According to hybrid DFT (HSE06), Cs2Li2HfTe4 in C2/m has a theoretical direct gap E$_{g}$^dir of 1.15 eV.
According to hybrid DFT (HSE06), cubic Be$_{4}$TeO$_{7}$ in F$\bar{4}$3m has a theoretical direct gap E$_{g}$^dir of 3.67 eV, a density ρ of 4.23 g/cm³ and an energy above the lowest-energy combination of other phases of -71 meV atom⁻¹. When it is measured, the density is 4.2 g/cm³ (cubic, powder, measured density).
According to hybrid DFT (HSE06), triclinic Hg$_{6}$Sb$_{2}$OF$_{12}$ in P1 has a theoretical direct gap E$_{g}$^dir of 3.18 eV.
At the hybrid DFT (HSE06) level, orthorhombic SbOBr in Pcca shows a theoretical direct gap E$_{g}$^dir of 3.38 eV.
According to hybrid DFT (HSE06), orthorhombic LiBO$_{2}$ in Ima2 has a theoretical direct gap E$_{g}$^dir of 6.36 eV, a density ρ of 2.67 g/cm³ and an energy above the lowest-energy combination of other phases of 133 meV atom⁻¹. When LiBO2 (P21/c) is measured, the optical gap is 7.56 eV (vacuum-UV transmission cutoff) and the density is 2.18 g/cm³.
According to r2SCAN+rVV10, orthorhombic AsCl$_{3}$ in P2$_{1}$2$_{1}$2$_{1}$ has a theoretical direct gap E$_{g}$^dir of 4.45 eV.
According to HSE06+D3, monoclinic Zn(NH$_{3}$)I in C2/m has a theoretical direct gap E$_{g}$^dir of 3.24 eV, a density ρ of 3.30 g/cm³ and an energy above the lowest-energy combination of other phases of 17 meV atom⁻¹.
At the hybrid DFT (HSE06) level, RbAgF6 in R-3 shows a theoretical direct gap E$_{g}$^dir of 3.68 eV.